## tetragonal RuCuZn<sub>2</sub> (space group P4/mmm)
GGA-PBEsol results
electronic density of states near the Fermi level (within about 0.2 eV): 0.395 states/eV per atom
⟨v<sub>F</sub>⟩: 4.665 10⁵ m/s
Hill-averaged shear modulus G<sub>H</sub>: 72.83 GPa
aggregate Young's modulus Y (VRH): 192.3 GPa
elastic stiffness constant C<sub>11</sub>: 274.9 GPa
elastic stiffness constant C<sub>12</sub>: 97.18 GPa

## cubic Ir<sub>7</sub>Cd (space group Fm-3m)
SCAN results
remark: doubtful
electronic density of states near the Fermi level (within about 0.2 eV): 0.731 states/eV per atom

## ZrTiSi (space group P4/nmm)
SCAN results
electronic density of states near the Fermi level (within about 0.2 eV): 0.829 states/eV per atom

## β-ZrSi, +2.4% axial strain along [010] at fixed cross-section
HLE17 results
electronic density of states near the Fermi level (within about 0.2 eV): 0.315 states/eV per atom
⟨v<sub>F</sub>⟩: 4.576 10⁵ m/s

## A15 Mo<sub>3</sub>Si, in the unit cell of Ti<sub>3</sub>Si
WC results
electronic density of states near the Fermi level (within about 0.2 eV): 0.537 states/eV per atom

## hexagonal HfTe<sub>2</sub> (space group P6<sub>3</sub>mc), under an applied pressure of 6 GPa
LDA (VWN) results
electronic density of states near the Fermi level (within about 0.2 eV): 0.332 states/eV per atom

## Nb2WTiC4 (space group P3m1)
DFT-LDA results
electronic density of states near the Fermi level (within about 0.2 eV): 0.660 states/eV per atom

## BaHfP2 (space group R-3m)
HSE results
electronic density of states near the Fermi level (within about 0.2 eV): 0.084 states/eV per atom

## LaAgTe (space group P4/nmm)
TASK results
electronic density of states near the Fermi level (within about 0.2 eV): 0.177 states/eV per atom

## orthorhombic CeZn<sub>2</sub>GaAl (space group Imm2)
GGA-PBEsol results
remark: doubtful
electronic density of states near the Fermi level (within about 0.2 eV): 2.011 states/eV per atom

## tetragonal YAu<sub>2</sub> (space group I4/mmm), in the unit cell of HfAu<sub>2</sub>
LDA (VWN) results
electronic density of states near the Fermi level (within about 0.2 eV): 0.330 states/eV per atom
⟨v<sub>F</sub>⟩: 6.971 10⁵ m/s

## tetragonal LaCuP<sub>2</sub> (space group I-4m2), in the unit cell of YCuP<sub>2</sub>
r²SCAN-L results
electronic density of states near the Fermi level (within about 0.2 eV): 0.217 states/eV per atom
⟨v<sub>F</sub>⟩: 4.219 10⁵ m/s

## Ti3RhZn2 (space group P4mm)
r²SCAN results
electronic density of states near the Fermi level (within about 0.2 eV): 0.593 states/eV per atom
Hill-averaged shear modulus G<sub>H</sub>: 59.86 GPa
aggregate Young's modulus Y (VRH): 157.2 GPa
elastic stiffness constant C<sub>11</sub>: 179.6 GPa
elastic stiffness constant C<sub>12</sub>: 130.8 GPa
elastic stiffness constant C<sub>13</sub>: 120.6 GPa

## Ti3Pd (space group I4/mmm)
optB88-vdW results
remark: doubtful: the average over energy may be far from the value at the Fermi level itself, and can even change the other way
electronic density of states near the Fermi level (within about 0.2 eV): 1.566 states/eV per atom

## cubic Nb<sub>3</sub>Pd (space group Pm-3n), in the unit cell of V<sub>3</sub>Pd
HSE results
electronic density of states near the Fermi level (within about 0.2 eV): 0.698 states/eV per atom

## cubic ScZrGe<sub>4</sub> (space group F-43m)
HSE results
electronic density of states near the Fermi level (within about 0.2 eV): 0.713 states/eV per atom

## tetragonal ScHf<sub>2</sub>Rh<sub>3</sub> (space group P4/mmm)
GGA-PBEsol results
electronic density of states near the Fermi level (within about 0.2 eV): 0.758 states/eV per atom
direction-averaged Drude plasma frequency: 5.521 eV
unscreened plasma energy in the basal plane: 5.113 eV
c-axis Drude plasma frequency: 6.259 eV
direction-averaged ρλ: 8.803 10⁻¹⁶ Ω m²
in-plane ρλ product: 9.404 10⁻¹⁶ Ω m²

## TaV2N3 (space group R32), on the lattice of TaW2N3
LDA (VWN) results
electronic density of states near the Fermi level (within about 0.2 eV): 0.105 states/eV per atom

## hexagonal Mo<sub>3</sub>Co<sub>2</sub>Ni (space group P-6m2)
GGA-PBEsol results
electronic density of states near the Fermi level (within about 0.2 eV): 1.036 states/eV per atom
spin polarisation near the Fermi level: -8.41 %
maximum atom-resolved spin moment: 0.444 Bohr magnetons

## Heusler MnPd<sub>2</sub>In, ε<sub>biax</sub> = +1.5% in the (001) plane
HSE results
electronic density of states near the Fermi level (within about 0.2 eV): 0.342 states/eV per atom
spin polarisation near the Fermi level: -13.62 %
maximum atom-resolved spin moment: 4.533 Bohr magnetons
total energy per atom referenced to zero strain: 0.746 meV atom⁻¹
mean biaxial stress (tension positive): 0.878 GPa
experiment: unstrained MnPd2In (Fm-3m): ordered moment 4.3 μB (powder, for Mn, neutron diffraction)

## trigonal Zr<sub>2</sub>C (space group P-3m1), in the unit cell of Nb<sub>2</sub>C
OFR2 results
electronic density of states near the Fermi level (within about 0.2 eV): 0.702 states/eV per atom
⟨v<sub>F</sub>⟩: 3.309 10⁵ m/s

## Mg2La2Ag3AuIn2 (space group C2), on the lattice of Mg2La2Ag3AuAl2
BLYP results
electronic density of states near the Fermi level (within about 0.2 eV): 0.747 states/eV per atom

## tetragonal Ca<sub>2</sub>InGaN<sub>2</sub> (space group P4mm), under an applied pressure of 3 GPa
r²SCAN-L results
electronic density of states near the Fermi level (within about 0.2 eV): 0.138 states/eV per atom

## hexagonal Lu<sub>4</sub>C<sub>2</sub>SbAs (space group P-6m2)
HSE results
electronic density of states near the Fermi level (within about 0.2 eV): 0.215 states/eV per atom